Zn3PCl2I (space group Pm) was studied in DD-RSH-CAM, where its calculated electronic band gap equals 3.65 eV.
Na2TlInBr4 (space group P2/m) (-1.5% [100] uniaxial strain) was studied in DFT (LDA), where its strain energy per atom equals 0.315 meV/atom and its stress along the uniaxial loading direction (positive for tension) equals -0.227 GPa.
Within hybrid DFT (HSE06), SrAg2Te2 (space group P-3m1) is found to have a formation energy of -0.90 eV per atom.
Within SCAN, B27 TiSi (-0.8% (100) biaxial strain) is found to have a DOS within ~0.2 eV of EF of 0.273 states/eV per atom, a strain energy per atom of 2.314 meV/atom and an average in-plane stress (σxx + σyy)/2 (tensile > 0) of -2.692 GPa.
CoNiAg4 (space group P4/mmm) was studied in DFT (PBEsol), where its bulk modulus B0 equals 144 GPa.
Within DFT (PBEsol), Ba2YZrO6 (space group C2/m) (+2.4% biaxial strain in the (001) plane) is found to have a V/N of 15.9 Å³/atom.
Within mBEEF, In2Al3As2Sb3 (space group R3m) is found to have a V/N of 28.9 Å³/atom.
Ga2Al2BAs5 (space group R3m) was studied in PET-OMat-S (machine-learned potential), where its modulus of rigidity (Hill average) equals 42.34 GPa, its Young's modulus (Voigt–Reuss–Hill average) equals 105.7 GPa, its elastic modulus C11 equals 127.5 GPa, its elastic modulus C12 equals 42.65 GPa, its elastic modulus C13 equals 34.04 GPa and its elastic modulus C33 equals 153.3 GPa.
Within hybrid DFT (HSE06), Ba2LaTaO6 (space group I4/m) is found to have a calculated minimum direct band gap of 5.231 eV.
Within r2SCAN+D3(BJ), TiSn3S6Te2 (space group P3m1) (-4.5% [11-20] uniaxial strain) is found to have a lattice constant a of 3.688 angstrom, a lattice constant c of 24.89 angstrom, a mass per unit volume of 4.973 g/cm3, a mean nearest-neighbour distance of 2.567 angstrom, a min. Te–1NN distance of 2.788 angstrom and a distance from Te to its farthest first-shell neighbor of 2.891 angstrom.
ordered Cd0.8Zn0.2Te (space group I-4m2) was studied in LC-ωPBE, where its calculated minimum direct band gap equals 6.195 eV, its modulus of rigidity (Hill average) equals 19.08 GPa, its Young's modulus (Voigt–Reuss–Hill average) equals 50.93 GPa, its elastic modulus C11 equals 80.74 GPa, its elastic modulus C12 equals 28.51 GPa and its elastic modulus C13 equals 43.40 GPa. Experiment gives Cd0.8Zn0.2Te (alloy, F-43m) an optical gap of 1.57 eV (300 K, transmission cut-on energy, optical transmission).
BaFeO3 (space group Pm-3m) (-1.5% (001) biaxial strain) was studied in DFT (r2SCAN), where its V/N equals 12.1 Å³/atom. In experiments on unstrained BaFeO3 (R3m), the volume is 13.08 Å³/atom (293 K, diffraction).
ZnInAlSe4 (space group I-4) was studied in DFT (PBEsol), where its static relative permittivity equals 10.4.
TiCo2Ge (space group Fm-3m) (+2% (110) biaxial strain) was studied in PBEsol+DMFT, where its largest local d moment surviving at long times in the paramagnet equals 0.520 Bohr magnetons, its highest instantaneous on-site magnetic moment of the d electrons equals 1.574 Bohr magnetons and its quasi-particle mass in units of the bare band mass equals 1.963.
Within PET-MAD-S 1.6 (machine-learned potential), TiCoSi (space group P-62m) is found to have a minimum optical phonon frequency ω_min at the Γ point (imaginary modes negative) of 80.74 cm^-1.
Within DFT (r2SCAN), Ba3Mg2As4 (space group C2/m) (at 1.5 GPa) is found to have a lattice constant a of 17.02 angstrom, a lattice parameter b of 4.537 angstrom, a lattice constant c of 7.248 angstrom, a mass per unit volume of 4.873 g/cm3, a mean nearest-neighbour distance of 2.835 angstrom and a min. Ba–1NN distance of 3.262 angstrom.